Simulation summary

formula & space group & system & theory & remark & result & experimental value \\
\hline
SrNbF6 & Fm-3m & - & PET-MAD-S 1.6 (machine-learned potential) & - & lowest optical phonon frequency at Γ (imaginary shown as negative) -43.40 cm-1 & - \\
D024 TiPt3 & P63/mmc & +1.12% shear strain between [0001] and [11-20] & vdW-DF2 & - & density of states N(E) averaged over approximately EF ± 0.4 eV 0.618 states/eV per atom & - \\
NbCu2 & P6/mmm & - & PBEsol & - & elastic Debye temperature θD 440.9 K & - \\
C3H6CrN2O6 & P2_1/m & - & MS1 & doubtful & directionally averaged hole effective mass (harmonic mean) 5.396 m_e & - \\
IrNiAg3Pt2 & Cm & on the lattice of IrNiCu2Ag3 & HSE12 & - & net magnetic moment μ 0.3 Bohr magnetons per atom & - \\
Ru2NiRhAl2 & P4mm & at 5 GPa & PBEsol & - & mean atomic volume 13 A^3/atom & - \\
Rh2Nb & Fd-3m & on the lattice of NbCo2 & PET-OMat-S (machine-learned potential) & - & VRH shear modulus G 230.1 GPa; modulus of elasticity (Hill average) 611.8 GPa; C11 856.9 GPa; C12 467.8 GPa; C44 257.4 GPa; Hill-averaged Poisson ratio 0.329 & - \\
YbRbO2 & R-3m & - & MACE-MPA-0 (machine-learned potential) & - & mean atomic volume 17 A^3/atom & volume = 16.15 Å³/atom (diffraction) \\